[SevenNet-l3i5 (machine-learned potential)] rock-salt CuO: volume = 9.5 Å³/atom; vs experiment: CuO (C2/c): volume 9.85 Å³/atom (diffraction)
[r2SCAN] Ru6Al5Si (Cmmm, no. 65): volume = 13.1 Å³/atom
[BLYP] TiC (P63/mmc): bulk modulus = 208 GPa; vs experiment: TiC (Fm-3m): bulk modulus 240 GPa
[MACE-MPA-0+D3(BJ) (machine-learned potential)] SbSeBr (P63mc): elastic constant C44 = 8.64 GPa, Poisson's ratio (Hill average) = 0.290
[BEEF-vdW] Sc4Sb3Se (Cmmm, no. 65): energy of formation = -1.06 eV/atom
[HSE06] WN2 (R-3m): calculated band gap = 0.00 eV
[PBEsol] Ti6IrCo (I4/mmm, no. 139), +4.5% shear strain between [110] and [001]: mean distance to the nearest neighbour = 2.610 Å, shortest distance from Ti to its first shell of neighbours = 2.565 Å, longest distance from Ti to its first shell of neighbours = 3.323 Å
[HISS] CsUF6 (R-3, no. 148): elastic constant C44 = 2.99 GPa, largest spin moment on one atom = 0.855 μB, Poisson's ratio (Hill average) = 0.231, longitudinal speed of sound in a polycrystal = 1.755 km/s, transverse speed of sound in a polycrystal = 1.039 km/s, elastic Debye temperature = 124.5 K
[PBEsol] Ir8Fe (I4/mmm): transverse speed of sound in a polycrystal = 3.255 km/s, elastic Debye temperature = 448.6 K
[PBEsol] Mn4Fe2Pd2CoNi3 (I4mm, no. 107): density of states within about 0.4 eV of the Fermi level = 0.798 states/eV per atom, spin polarisation near the Fermi level = -30.54 %, largest spin moment on one atom = 3.610 μB
[HSE06] Pb3SeO6 (R-3, no. 148), on the lattice of Ba3SeO6: calculated band gap = 2.42 eV
[r2SCAN] Ni3S4 (C2/m): density of states within about 0.2 eV of the Fermi level = 0.582 states/eV per atom
[WC] CrCo2Ge (P4/mmm, no. 123) (remark: doubtful: the smearing may have much effect on the result): net moment = 0.99 μB/atom
[r2SCAN] Hf2TlC MAX phase: lattice constant a = 3.329 Å, lattice constant c = 14.74 Å, density = 13.46 g/cm³, mean distance to the nearest neighbour = 2.485 Å; vs experiment: a = 3.32, c = 14.62 Å (MAX phase), density 13.65 g/cm³ (M2AX (211 MAX phase), theoretical density from lattice parameters)
[optB86b-vdW] Al2Ge3 (Fmmm): density of states within about 0.2 eV of the Fermi level = 0.470 states/eV per atom
[HLE16] Sr3In2O6 (I4/mmm, no. 139): mean electronic relative permittivity = 3.446, long-wavelength refractive index (mean over directions) = 1.856, birefringence (extraordinary less ordinary index) = -0.056